DFT results

CsNaSe (P-6m2)
functional: HSE06 hybrid DFT
lowest q = 0 optical phonon frequency ν_opt (minus sign if imaginary): 51.40 cm^-1

cobalt monosilicide (Pnma), under biaxial strain of -1.2% in the (001) plane
functional: DFT (PBEsol)
lowest q = 0 optical phonon frequency ν_opt (minus sign if imaginary): 140.7 cm^-1

Li₂SiSSe₂ (Imm2), keeping the Li₂GeSSe₂ lattice
functional: LC-ωPBE
lowest q = 0 optical phonon frequency ν_opt (minus sign if imaginary): 64.06 cm^-1

Ba₂GaSi₃ (Pmm2)
functional: DFT (PBEsol)
lowest q = 0 optical phonon frequency ν_opt (minus sign if imaginary): -58.18 cm^-1

InGa₃P₃Sb (P3m1), +1.6% biaxial (112̄0) strain at constant perpendicular cell length
functional: PET-OMat-S (machine-learned potential)
lowest q = 0 optical phonon frequency ν_opt (minus sign if imaginary): 40.58 cm^-1

SrCdBiF (P4/nmm), [110] axis strained by +2%, remaining dimensions unchanged
functional: PET-OMat-S (machine-learned potential)
lowest q = 0 optical phonon frequency ν_opt (minus sign if imaginary): 40.17 cm^-1

Hg2Cd3S4Se (R3m), +1% biaxial strain in the (0001) plane
functional: PET-OMat-S (machine-learned potential)
lowest q = 0 optical phonon frequency ν_opt (minus sign if imaginary): 22.87 cm^-1

Mg₂Zn₄Se₅Te (P3m1)
functional: PET-OMat-S (machine-learned potential)
lowest q = 0 optical phonon frequency ν_opt (minus sign if imaginary): 23.38 cm^-1

NbRhGe (F4̄3m)
functional: DFT-LDA
lowest q = 0 optical phonon frequency ν_opt (minus sign if imaginary): 205.8 cm^-1

K₄SeSO₆ (P3m1), under biaxial strain of -3% in the (0001) plane
functional: r2SCAN meta-GGA
lowest q = 0 optical phonon frequency ν_opt (minus sign if imaginary): -56.66 cm^-1
one-third of the trace of the high-frequency dielectric tensor: 2.491
polarization-averaged long-wavelength refractive index: 1.578
birefringence Δn (n_e − n_o): -0.040

CsRbK₂CuAs₂ (R3m)
functional: MACE-MPA-0 (machine-learned potential)
lowest q = 0 optical phonon frequency ν_opt (minus sign if imaginary): 26.97 cm^-1

BaTa₂As₂O₁₁ (R3̄m), under biaxial strain of -2.4% in the (112̄0) plane
functional: DFT (PBEsol)
lowest q = 0 optical phonon frequency ν_opt (minus sign if imaginary): -92.79 cm^-1
one-third of the trace of the high-frequency dielectric tensor: 4.012
polarization-averaged long-wavelength refractive index: 2.003

Ba₂ZnO₃ (Immm)
functional: DFT-LDA
lowest q = 0 optical phonon frequency ν_opt (minus sign if imaginary): -73.36 cm^-1

MgCdZn₄O₆ (Pmm2)
functional: r2SCAN meta-GGA
lowest q = 0 optical phonon frequency ν_opt (minus sign if imaginary): 52.56 cm^-1
Tr(κ_L)/3 at room temperature: 14.75 W/(m K)
directionally averaged lattice thermal conductivity at room temperature without isotope scattering: 15.73 W/(m K)

ZrGe₂O₆ (P3̄1m), strained +6.75% in shear between [112̄0] and [0001]
functional: r2SCAN meta-GGA
lowest q = 0 optical phonon frequency ν_opt (minus sign if imaginary): 149.4 cm^-1
one-third of the trace of the high-frequency dielectric tensor: 4.283
polarization-averaged long-wavelength refractive index: 2.070

Cu₃In₂ScO₆ (C2/m)
functional: r2SCAN meta-GGA
lowest q = 0 optical phonon frequency ν_opt (minus sign if imaginary): 63.69 cm^-1

Al2B3P4As (R3m)
functional: r2SCAN meta-GGA
lowest q = 0 optical phonon frequency ν_opt (minus sign if imaginary): 84.17 cm^-1

Ag₂ScBO₄ (I4̄), strained +2.4% in shear between [100] and [001]
functional: DFT (PBEsol)
lowest q = 0 optical phonon frequency ν_opt (minus sign if imaginary): 58.15 cm^-1
one-third of the trace of the high-frequency dielectric tensor: 5.242
polarization-averaged long-wavelength refractive index: 2.290

Sc₃As₂S (Immm), -3% biaxial (100) strain at constant perpendicular cell length
functional: DFT (PBEsol)
lowest q = 0 optical phonon frequency ν_opt (minus sign if imaginary): 112.5 cm^-1

cubic cadmium telluride, +1% strain applied along the [001] axis
functional: r2SCAN meta-GGA
lowest q = 0 optical phonon frequency ν_opt (minus sign if imaginary): 136.3 cm^-1
Tr(κ_L)/3 at room temperature: 6.929 W/(m K)
lattice thermal conductivity perpendicular to the c axis at room temperature: 6.883 W/(m K)
phonon thermal conductivity along the c-axis at room temperature: 7.023 W/(m K)
directionally averaged lattice thermal conductivity at room temperature without isotope scattering: 7.088 W/(m K)
lab value: unstrained CdTe (F-43m): thermal conductivity 7.5 W/(m K) (300 K); unstrained CdTe (sphalerite, F-43m): thermal conductivity 5.85 W/(m K) (300 K)

Ag₃GaP₂O₈ (C2/m)
functional: r2SCAN meta-GGA
lowest q = 0 optical phonon frequency ν_opt (minus sign if imaginary): -74.00 cm^-1
one-third of the trace of the high-frequency dielectric tensor: 3.716
polarization-averaged long-wavelength refractive index: 1.928

Nb₂Mn₃Si (R3̄m)
functional: r2SCAN meta-GGA
lowest q = 0 optical phonon frequency ν_opt (minus sign if imaginary): 151.1 cm^-1

Ta2VN3 (P63/mmc)
functional: DFT (PBEsol)
lowest q = 0 optical phonon frequency ν_opt (minus sign if imaginary): 76.16 cm^-1
basal-plane resistivity due to electron-phonon scattering at room temperature: 38.73 uOhm cm
ρ_c (phonon-limited, 300 K): 48.05 uOhm cm
λ_ep: 0.466
electron mean free path at room temperature: 4.690 nm

AgAl₇ (Cmmm)
functional: DFT (PBEsol)
lowest q = 0 optical phonon frequency ν_opt (minus sign if imaginary): 79.95 cm^-1
λ_ep: 0.435
electron mean free path at room temperature: 13.64 nm